DFT results

Na2H2I3Br (space group No. 42)
functional: rSCAN
remark: doubtful: it includes the strain energy of another functional's geometry
formation energy: -0.9 eV per atom

YCuSnSe2S (space group Cc), +2.4% biaxial strain in the (100) plane
functional: PBEsol
lowest optical phonon at the zone centre (negative if imaginary): 36.96 cm⁻¹

Sr2LiNa3O4 (space group No. 8), (100) biaxial strain, ε_∥ = +2%, ε_⊥ = 0
functional: r2SCAN
mean distance to the nearest neighbour: 2.284 Å
shortest distance from O to its first shell of neighbours: 1.978 Å
longest distance from O to its first shell of neighbours: 2.668 Å

WVNb (space group No. 164), [0001], [1-100] shear strain component = +5.4%
functional: BEEF-vdW
density of states within about 0.2 eV of the Fermi level: 1.126 states/eV per atom
energy relative to the unstrained cell: 8.098 meV/atom
shear stress: 3.410 GPa

WHfSe2Te2 (space group No. 187), using the VWSe2Te2 cell parameters
functional: r2SCAN+rVV10
remark: without LO-TO splitting
highest zone-center phonon frequency: 292 cm⁻¹

GaCuCl4 (space group No. 82), biaxial ε_∥ = -1%, (001) plane
functional: PBEsol
volume: 25 Å³ per atom
expt.: unstrained GaCuCl4 (P-42c): volume 24.90 Å³/atom (288 K, diffraction)

HfGeO4 (space group I41/amd)
functional: LDA
remark: doubtful: it includes the strain energy of another functional's geometry
formation energy: -2.9 eV per atom

α-ThSi2-type lanthanum digermanide (space group No. 141), under uniaxial strain of +0.5% in the [001] direction
functional: MS2
density of states within about 0.2 eV of the Fermi level: 0.363 states/eV per atom

indium(III) antimonide (InSb) (space group No. 129)
functional: r2SCAN+rVV10
remark: doubtful
mean Fermi velocity: 5.506 10⁵ m/s

GaAl2In3Sb6 (space group No. 157)
functional: PBEsol
bulk modulus: 47 GPa

IrCoLuGe2 (space group No. 119), (001) biaxial strain, ε_∥ = +1.5%, ε_⊥ = 0
functional: PET-OMat-S (machine-learned potential)
lowest optical phonon at the zone centre (negative if imaginary): 77.54 cm⁻¹

WAsO4 (space group No. 38)
functional: HSE12s
volume: 15 Å³ per atom

SnNb4Zr4Ge3 (space group No. 38)
functional: rVV10
density of states within about 0.4 eV of the Fermi level: 0.561 states/eV per atom

TaTiC (space group No. 11)
functional: PBEsol
density of states within about 0.2 eV of the Fermi level: 0.790 states/eV per atom
Drude plasma energy (mean over directions): 3.288 eV
resistivity times mean free path, ρλ (mean over directions): 13.31 10⁻¹⁶ Ω m²

sodium aluminium hydride (NaAlH4) (space group No. 63)
functional: r2SCAN+D3(BJ)
lowest optical phonon at the zone centre (negative if imaginary): 45.79 cm⁻¹
mean electronic relative permittivity: 2.731
long-wavelength refractive index (mean over directions): 1.653

MgZr3Pt2PdAl2 (space group Amm2)
functional: PBEsol
bulk modulus: 146 GPa

CsLuSTe (space group R3m)
functional: HSE06
theoretical smallest direct gap: 2.421 eV

PbSr3Se4 (space group No. 123), biaxial ε_∥ = +1%, (001) plane
functional: vdW-DF2
theoretical smallest direct gap: 1.501 eV

BaGaAlSe4 (space group P4/nbm), -0.75% biaxial strain in the (001) plane
functional: rVV10
volume: 29 Å³ per atom

Sn2Pb3MgSe6 (space group No. 12), at p = 4 GPa
functional: PET-OMat-S (machine-learned potential)
volume: 26 Å³ per atom

Mg3YCa2 (space group No. 123)
functional: HSE06
density of states within about 0.2 eV of the Fermi level: 0.768 states/eV per atom

NaBrCl2 (space group No. 166)
functional: r2SCAN
remark: doubtful: it relaxed to a cell whose proportions differ from the given one's by over 8%
hole mass (harmonic mean over directions): 1.626 m_e

Ga2NbMg (space group No. 123), using the MgZrGa2 cell parameters
functional: LDA
remark: without LO-TO splitting
highest zone-center phonon frequency: 286 cm⁻¹

Al2Fe5 (space group No. 166)
functional: PBEsol
lowest optical phonon at the zone centre (negative if imaginary): 160.9 cm⁻¹

V2ScLuO8 (space group No. 119)
functional: PET-OMAD-S+D3(BJ) (machine-learned potential)
transverse speed of sound in a polycrystal: 3.242 km/s
elastic Debye temperature: 473.7 K

SnGe3Se3Te (space group No. 6)
functional: MS1
hole mass (harmonic mean over directions): 0.380 m_e

ReB2-type RuB2 (space group P63/mmc), +2% uniaxial strain along [0001]
functional: PBEsol
lowest optical phonon at the zone centre (negative if imaginary): 175.1 cm⁻¹

SrGaAs (space group P3m1)
functional: PBEsol
remark: without LO-TO splitting
highest zone-center phonon frequency: 191 cm⁻¹

orthorhombic silicon diselenide
functional: HSE06+D3(BJ)
theoretical band gap: 2.7 eV
expt.: SiSe2 (phase not stated): band gap 2.4 eV

CdPb6Se7 (space group No. 139)
functional: PBEsol
volume: 28 Å³ per atom

AlV5 (space group No. 65), at p = 20 GPa
functional: r2SCAN
density of states within about 0.2 eV of the Fermi level: 0.867 states/eV per atom

Sn2SiGe (space group No. 44)
functional: PBEsol
longitudinal speed of sound in a polycrystal: 4.459 km/s
transverse speed of sound in a polycrystal: 2.567 km/s
elastic Debye temperature: 280.6 K